| crystal | symmetry | case | experiment | theory | remark | result |
|---|---|---|---|---|---|---|
| monoclinic Ti3PtSi4 | Pm | +1.5% [010] uniaxial strain, lateral dimensions fixed | - | PET-OMat-S (machine-learned potential) | - | energy relative to the unstrained cell 2.414 meV/atom; uniaxial stress, positive in tension 3.280 GPa |
| trigonal ZrNb2N3 | P-3m1 | - | - | rev-vdW-DF2 | - | energy of formation -1.46 eV/atom |
| spinel CdIn2O4 | Fd-3m | +2.4% biaxial strain in the (001) plane | unstrained CdIn2O4 (Fd-3m): volume 13.75 Å³/atom (diffraction) | DFT-PBE | - | volume 14.7 Å³/atom |
| Sb2Se2Te | - | isolated sheet, uniaxial strain of +1.5% in the sheet plane, transverse to the shortest primitive vector | - | HSE06@PBE | - | calculated band gap 1.14 eV |
| alpha-LiAlO2 | R-3m | +0.75% equibiaxial strain in (0001) | - | rigid-ion Morse (force field) | - | energy relative to the unstrained cell 1.433 meV/atom; mean in-plane stress, positive in tension 3.803 GPa |
| tetragonal Sr2ZrTiO6 | I4/m | 2 GPa | - | r²SCANh | - | calculated band gap 3.92 eV |
| orthorhombic NaSbSTe | Pmm2 | 4 GPa | - | DFT-PBE | - | volume 24.6 Å³/atom |
| orthorhombic Li2AgBi | Cmcm | - | Li2AgBi (F-43m): volume 19.10 Å³/atom (diffraction) | DFT-r2SCAN | - | volume 21.8 Å³/atom |
| orthorhombic ordered Ge0.25Sn0.75O2 | Immm | - | - | DFT-PBEsol | - | hole mass (harmonic mean over directions) 1.370 m_e |
| Sn2HfTe4Se2 | - | isolated sheet, lattice fixed to that of Sn2GeTe4Se2 | - | rSCAN | - | calculated band gap 0.00 eV |
| HfZrSiGeO8 | I-4m2 | - | - | DFT-r2SCAN | - | hole mass (harmonic mean over directions) 2.774 m_e |
| MnSb2Se4 | C2/m | spins ferromagnetic | - | HSE03 | - | largest spin moment on one atom 4.481 μB |
| rhombohedral In2CO | R-3m | - | - | MACE-MPA-0 (machine-learned potential) | - | elastic constant C11 189.5 GPa; elastic constant C12 101.2 GPa; elastic constant C13 82.60 GPa; elastic constant C33 272.9 GPa; elastic constant C44 8.45 GPa |
| tetragonal Cd4S2TeSe | P4mm | - | - | rVV10 | - | density 5.893 g/cm³; mean distance to the nearest neighbour 2.676 Å; lattice constant a 3.916 Å; lattice constant c 13.24 Å; mean distance from the Cd site to its first shell of neighbours 2.746 Å |
| HfVN2 | Pmmm | - | - | DFT-PBE | - | calculated band gap 0.00 eV |
| trigonal SrHfI2 | P-3m1 | - | - | PET-MAD-S 1.6 (machine-learned potential) | - | energy of formation -0.53 eV/atom |
| tetragonal Ta2Mo2GeSi7 | P4mm | - | - | rev-vdW-DF2 | - | energy of formation -0.32 eV/atom |
| CuPt-ordered InP0.5As0.5 | - | +3% biaxial strain in (0001), no Poisson relaxation | - | GFN1-xTB (tight binding) | - | lowest optical phonon at the zone centre (negative if imaginary) 37.75 cm⁻¹ |
| MgZnBi4O12 | Pm | +0.8% biaxial strain in the (001) plane | - | DFT-PBEsol | - | lattice constant a 5.387 Å; lattice constant b 7.917 Å; lattice constant c 5.693 Å; density 7.644 g/cm³; mean distance to the nearest neighbour 2.090 Å; shortest distance from Bi to its first shell of neighbours 2.076 Å |
| Ge3Si | C2/m | +3% uniaxial strain along [001] | - | DFT-r2SCAN | - | lowest optical phonon at the zone centre (negative if imaginary) 67.43 cm⁻¹ |
| monoclinic K2BiSbTe4 | C2/m | - | - | DFT-PBEsol | doubtful | static permittivity 33.5 |
| HfVS4 | - | isolated sheet | - | PW91 | - | net moment 0.17 μB/atom |
| Li2O | Pn-3m | - | Li2O (Fm-3m): volume 8.18 Å³/atom (diffraction) | DFT-r2SCAN | - | volume 11.8 Å³/atom |
| orthorhombic HfZrN | Cmmm | under uniaxial strain of -1% in the [010] direction | - | DFT-PBEsol | without LO-TO splitting | top optical phonon 576 cm-1 |
| rhombohedral LaGa5Al2O12 | R3 | - | - | vdW-DF | - | calculated smallest direct gap 2.869 eV |
| K2ClI | R-3m | - | - | MACE-MPA-0 (machine-learned potential) | - | volume 38.8 Å³/atom |
| Hf3Zr3CN5 | P2/m | - | - | DFT (LDA) | - | density of states within about 0.4 eV of the Fermi level 0.294 states/eV per atom |
| zincblende BaS | - | - | BaS (Fm-3m): volume 32.58 Å³/atom (diffraction) | DFT-PBEsol | - | volume 42.0 Å³/atom |
| cubic Na2CdGe | F-43m | lattice fixed to that of Na2CdPb | - | DFT-PBE | - | density of states within about 0.2 eV of the Fermi level 0.211 states/eV per atom; mean Fermi velocity 5.790 10⁵ m/s; elastic constant C11 18.87 GPa; elastic constant C12 8.62 GPa; elastic constant C44 -13.88 GPa |
| rhombohedral Y2InGaO6 | R3 | - | - | PBE0 | - | calculated smallest direct gap 5.354 eV |
| bcc Fe | Im-3m | - | ordered moment 2.2 μB (for Fe, neutron scattering) | DFT (LDA) | - | density of states within about 0.2 eV of the Fermi level 1.027 states/eV per atom; mean Fermi velocity 3.957 10⁵ m/s; spin polarisation near the Fermi level 43.59 %; largest spin moment on one atom 2.137 μB |
| antifluorite Mg2Si | - | lattice fixed to that of Mg2Ge | unstrained Mg2Si (Fm-3m): highest zone-centre phonon 266.9 cm⁻¹ (300 K, infrared-active TO mode) | PET-OMAD-S (machine-learned potential) | without LO-TO splitting | top optical phonon 271 cm-1 |